Simulation summary

We ran HSE06@PBE on Ta2O5 (space group Pmm2) and found that its calculated E_g is 3.92 eV. Measurements on Ta2O5 (phase not stated) find a band gap of 4.0 eV.

We ran DFT-PBE on Ti2Zr3Hf3O16 (space group C2) ((010) plane strained biaxially by +1%) and found that its calculated E_g is 3.35 eV.

We ran HSE06@PBE on scheelite-type NaO4I (under 12 GPa pressure) and found that its calculated E_g is 3.77 eV.

We ran DFT-PBEsol on Sn2ZrTiO6 (space group P4/mmm) (at 12 GPa) and found that its calculated E_g is 1.01 eV.

When Au3Zn2 (space group R-3m) is calculated with DFT-PBEsol, the calculated E_g is 0.00 eV.

We ran DFT-PBE on NbRuN2 (space group P4/mmm) and found that its calculated E_g is 0.00 eV.

We ran DFT-PBEsol on Ca2SbF (space group P4/mmm) (remark: doubtful: the gap is so narrow that the bands may be crossed or inverted) and found that its calculated E_g is 0.05 eV.

When Ga2ScBN4 (space group P3m1) is calculated with GW (G0W0@PBE), the calculated E_g is 3.40 eV.

When Au2O3 (space group Fdd2) is calculated with HSE03, the calculated E_g is 2.18 eV.

We ran r2SCAN0 on HfSiN2O (space group P2_1) and found that its calculated E_g is 5.90 eV.

When cubic WO3 is calculated with HSE06@PBE, the calculated E_g is 2.20 eV. In the lab, WO3 (P21/c) shows a band gap of 2.8 eV (approximate).

We ran GW (G0W0@PBE) on cubic perovskite LaAlO3 (under uniaxial strain of +3% in the [110] direction) and found that its calculated E_g is 4.42 eV. When unstrained LaAlO3 (perovskite) is measured, the band gap is 5.6 eV (d-state bandgap).

We ran GLLB-SC on AuNa5O2S (space group P4/mmm) ((001) plane strained biaxially by -2.4%) and found that its calculated E_g is 4.63 eV.

We ran DFT-PBEsol on Al2GaInO6 (space group R3) and found that its calculated E_g is 3.15 eV.

We ran HSE06@PBE on orthorhombic MgGeN2 (space group Pna2_1) (under uniaxial strain of -1.5% in the [001] direction) and found that its calculated E_g is 4.06 eV. Measurements on MgGeN2 (Pna21) find a band gap of 4.28 eV (film, optical transmittance).

When GeS2 (space group P6_222) is calculated with DFT-PBE, the calculated E_g is 0.81 eV. Measurements on GeS2 (amorphous) find an optical gap of 3.2 eV (298 K, approximate).

When TaZrGe2 (space group Pmm2) (under uniaxial strain of -1.6% in the [010] direction) is calculated with DFT-r2SCAN, the calculated E_g is 0.00 eV.

When Zn2CdS3 (space group R3) is calculated with DFT-PBEsol, the calculated E_g is 1.42 eV.

When AlIn2Cu3O6 (space group C2/m) (under uniaxial strain of -1% in the [100] direction) is calculated with optB88-vdW, the calculated E_g is 0.56 eV.

We ran DFT-PBEsol on ZnNiMg (space group Imma) (under 6 GPa pressure) and found that its calculated E_g is 0.00 eV.

We ran HSE06@PBE on Si3C5 (space group Cm) (remark: doubtful: the step to a band edge, which was taken from another method's bands, may not hold here) and found that its calculated E_g is 0.98 eV.

When berlinite (AlPO4) (space group P3221) (-3% uniaxial strain along [11-20]) is calculated with HSE06@PBE, the calculated E_g is 7.67 eV. Experimentally, unstrained AlPO4 (phase not stated) has an optical gap of 8.1 eV.

We ran DFT-PBEsol on AlGaB4N6 (space group Pm) (-3% biaxial strain in the (001) plane) and found that its calculated E_g is 2.02 eV.

We ran DFT-PBE on ZrGeO4 (space group Cmmm) (in the TiGeO4 lattice) and found that its calculated E_g is 1.73 eV.

We ran PBEsol+D3(BJ) on AlGaIn2S6 (space group R3) (under 2 GPa pressure) and found that its calculated E_g is 0.79 eV.

When Ag2TaTi (space group P2/m) is calculated with DFT (LDA), the calculated E_g is 0.00 eV.

We ran DFT (LDA) on Nb2TiSnS8 (space group P3m1) (in the SnZrNb2S8 lattice) and found that its calculated E_g is 0.00 eV.

We ran DFT-PBEsol on AlGaSb2 (space group P-4m2) and found that its calculated E_g is 0.29 eV.

When Te3Cl2 (space group P21/c) is calculated with optB88-vdW, the calculated E_g is 1.30 eV. Experiment gives Te3Cl2 (P21/c) an optical gap of 1.52 eV (single crystal, 300 K, allowed transition, optical absorption).

When TiNbSiGe (space group Pmmm) (under 5 GPa pressure) is calculated with optB88-vdW, the calculated E_g is 0.00 eV.

When Co2RuNb (space group P4/mmm) is calculated with DFT-r2SCAN, the calculated E_g is 0.00 eV.

When rutile FeF2 (space group P4_2/mnm) (in the MnF2 lattice) is calculated with r2SCAN0, the calculated E_g is 4.51 eV.